Al11As7Te6 in F-43m by DFT-HSE06 → calculated least direct gap 2.12 eV, calculated band gap with spin-orbit coupling 1.82 eV, density 4.04 g/cm³, energy above competing phases 34 meV/atom
Al2MgS4 in Pnma by r2SCANh → calculated least direct gap 4.15 eV, density 2.56 g/cm³, energy above competing phases -32 meV/atom [experiment: optical gap = 4.33 eV (at 13 K, by optical absorption, on a single crystal)]
Ge3O5 in P1 by DFT-r2SCAN → calculated least direct gap 4.01 eV
CoGa2O5 in P-1 by r2SCAN+U → calculated least direct gap 1.44 eV
Fe2MnO4 in P3m1 by r2SCAN+U+rVV10 → calculated least direct gap 1.04 eV
As2MgO6 in P-31m by DFT-HSE06 → calculated least direct gap 5.45 eV
Mg5VO6 in P4/mmm by DFT-HSE06 → calculated least direct gap 3.83 eV
Al2ZrO5 in Cmcm by DFT-HSE06 → calculated least direct gap 6.63 eV, calculated band gap with spin-orbit coupling 6.46 eV
AlMgN3Sr2 in P21 by DFT-r2SCAN → calculated least direct gap 2.59 eV
AlSe3Ti in Cmc21 by HSE06+D3 → calculated least direct gap 1.19 eV, density 4.63 g/cm³
La3O13PaTh3 in R3m by DFT-HSE06 → calculated least direct gap 4.38 eV
Au3SbSe4 in P21/m by r2SCAN+rVV10 → calculated least direct gap 0.15 eV
LiAgSn2F10·2H2O in P1 by DFT-HSE06 → calculated least direct gap 4.30 eV, calculated band gap with spin-orbit coupling 4.23 eV
AlLiO2 in I-42d by DFT-HSE06 → calculated least direct gap 7.18 eV
In2Ni3O6 in C2/m by r2SCAN+U → calculated least direct gap 1.98 eV
tetragonal NbO4Y by DFT-HSE06 → calculated least direct gap 5.64 eV, calculated band gap with spin-orbit coupling 5.46 eV [experiment: NbO4Y (C2/c): band gap = 4.4 eV (transmittance), band gap = 4.1 eV]
InO4V in Pban by DFT-HSE06 → calculated least direct gap 2.44 eV
O3ScY in Ibca by DFT-HSE06 → calculated least direct gap 5.65 eV
Au2OSe4Zr in P1 by r2SCAN+rVV10 → calculated least direct gap 0.30 eV
Lu2O4Zn in Pnma by DFT-r2SCAN → calculated least direct gap 3.17 eV
H4MnN2O4S in Pccn by DFT-HSE06 → calculated least direct gap 5.38 eV
ClGaHgTe2 in Cm by DFT-HSE06 → calculated least direct gap 2.02 eV, calculated band gap with spin-orbit coupling 1.80 eV
Zn2WO5 in C2/m, no spin by DFT-r2SCAN → calculated least direct gap 3.63 eV
Fe4O7Pb in C2/c by DFT-HSE06 → calculated least direct gap 3.89 eV, density 5.02 g/cm³, energy above competing phases 22 meV/atom [experiment: Fe4O7Pb (plumboferrite): density = 6 g/cm³]